crystal  space group  system  experimental value  functional  remark  result
MnAl$_{3}$O$_{6}$  P1  -  -  r2SCAN+U  the magnetic order is undecided  largest atomic magnetic moment 3.33 Bohr magnetons; volume magnetization μ$_{0M}$ 0.52 T; energy advantage of parallel spin alignment over the best alternative arrangement 0.0 meV per magnetic atom
CaMgMnBi$_{2}$  P$\bar{3}$m1  -  -  DFT-PBEsol  -  PBEsol saturation magnetization μ_0M_s 0.00 T
Cs$_{2}$CuFe(CN)$_{6}$  Fm$\bar{3}$m  -  -  r2SCAN+rVV10  -  calculated density 3.35 g/cm^3; signed distance to the hull of all other phases (positive above) 126 meV per atom; cohesive energy of the solid 5.44 eV/atom; density of states at the Fermi energy 0.61 per eV per atom
A-type Eu$_{2}$O$_{3}$  P$\bar{3}$m1  -  Eu2O3 (Ia-3): band gap 4.5 eV  DFT-r2SCAN  -  calculated minimum direct band gap 0.19 eV
Sc$_{2}$V$_{2}$O$_{7}$  C2/m  -  -  r2SCAN+U  -  calculated density 3.60 g/cm^3; signed distance to the hull of all other phases (positive above) 18 meV per atom
Sr(ClO3)2  Fdd2  -  -  DFT-r2SCAN  -  high-frequency dielectric constant ε$_{∞}$ (r2SCAN) 2.56
WRuB2  Imm2  -  -  DFT-r2SCAN  -  total magnetic moment per atom 0.00 μB/atom
α-LiSiON  -  -  -  DFT-r2SCAN  -  calculated density 2.76 g/cm^3; signed distance to the hull of all other phases (positive above) -15 meV per atom; cohesive energy of the solid 5.51 eV/atom
orthorhombic GeS  Pnma  -  -  rev-vdW-DF2  -  exfoliation energy 27.2 meV/Å^2
Hf$_{2}$Ag  I4/mmm  -  -  DFT-r2SCAN  -  shear elastic modulus 58 GPa; Young's modulus of elasticity 150 GPa
Ta2TeSe3  P3m1  -  -  optB86b-vdW  -  total magnetic moment per atom 0.00 μB/atom
LiLu2NbO6  P-1  -  -  DFT-HSE06  -  total magnetic moment per atom 0.00 μB/atom
K2Y2FeO5  P1  -  -  r2SCAN+U  -  largest atomic magnetic moment 3.33 Bohr magnetons; volume magnetization μ$_{0M}$ 0.00 T; energy advantage of parallel spin alignment over the best alternative arrangement -56 meV per magnetic atom
CaNiF$_{5}$  C2/c  -  -  DFT-PBE  -  calculated density 3.24 g/cm^3; signed distance to the hull of all other phases (positive above) -20 meV per atom; cohesive energy of the solid 4.39 eV/atom
Ni$_{2}$MnF$_{6}$  P4$_{2}$/mnm  -  -  r2SCAN+U  -  calculated density 4.47 g/cm^3; signed distance to the hull of all other phases (positive above) 4 meV per atom
CsRbNi$_{2}$F$_{6}$  Fm$\bar{3}$m  -  -  DFT-HSE06  -  total magnetic moment per atom 0.00 μB/atom
RbCdAs  P4/nmm  -  -  r2SCAN+rVV10  -  atomic volume 28.8 Å³ per atom
L21 Ni$_{2}$VGa  -  -  volume 12.23 Å³/atom (diffraction)  DFT-PBE  -  atomic volume 12.2 Å³ per atom
Bi$_{2}$SnSe$_{4}$  R$\bar{3}$m  -  -  r2SCAN+rVV10  -  total magnetic moment per atom 0.00 μB/atom
MnAlF5  Cmcm  -  volume 12.03 Å³/atom (diffraction)  DFT-r2SCAN  -  atomic volume 12.0 Å³ per atom
La3RhPtAu4  Amm2  -  -  DFT-r2SCAN  -  calculated density 11.60 g/cm^3; signed distance to the hull of all other phases (positive above) 42 meV per atom; cohesive energy of the solid 4.94 eV/atom; density of states at the Fermi energy 0.48 per eV per atom
Sr$_{2}$GaTcO$_{6}$  P4/mmm  -  -  DFT-r2SCAN  -  atomic volume 12.0 Å³ per atom
K$_{2}$FeO$_{4}$  C2/m  -  K2FeO4 (Pnma): formation enthalpy -1027 kJ/mol  DFT-r2SCAN  -  E$_{f}$ -1.54 eV/atom
LaWO$_{3}$N  Cc  -  -  r2SCAN+rVV10  -  calculated minimum direct band gap 3.28 eV
chalcopyrite AgGaTe$_{2}$  -  -  formation enthalpy -140.2 kJ/mol, or -0.3633 eV/atom  HSEsol  -  E$_{f}$ -0.37 eV/atom
Fe9MoO16  P3m1  -  -  r2SCAN+U  -  total magnetic moment per atom 0.54 μB/atom
ScInO$_{3}$  R3c  -  -  DFT-r2SCAN  -  calculated density 5.64 g/cm^3; signed distance to the hull of all other phases (positive above) 48 meV per atom; cohesive energy of the solid 5.80 eV/atom
KPO$_{2}$F$_{2}$  I4$_{1}$  -  KPO2F2 (Pnma): volume 15.87 Å³/atom (diffraction)  r2SCAN+rVV10  -  atomic volume 14.8 Å³ per atom
FeNiP  Pnma  double counting: fixed, kelvin: 300  -  PBEsol+DMFT at 300 K with a fixed double counting  -  magnetic-ion contribution to the states at the poorer edge of the DMFT gap (0 if there is no gap or a wide band sets it) 0.0 %
HgWO$_{4}$  C2/c  -  volume 13.47 Å³/atom (295 K, diffraction)  DFT-HSE06  -  atomic volume 14.0 Å³ per atom
LaAuZnGe  Amm2  -  -  DFT-r2SCAN  -  shear elastic modulus 38 GPa; Young's modulus of elasticity 100 GPa
CsCeCuTe3  Cmcm  -  -  DFT-PBE  -  calculated density 5.38 g/cm^3; signed distance to the hull of all other phases (positive above) -59 meV per atom; cohesive energy of the solid 3.65 eV/atom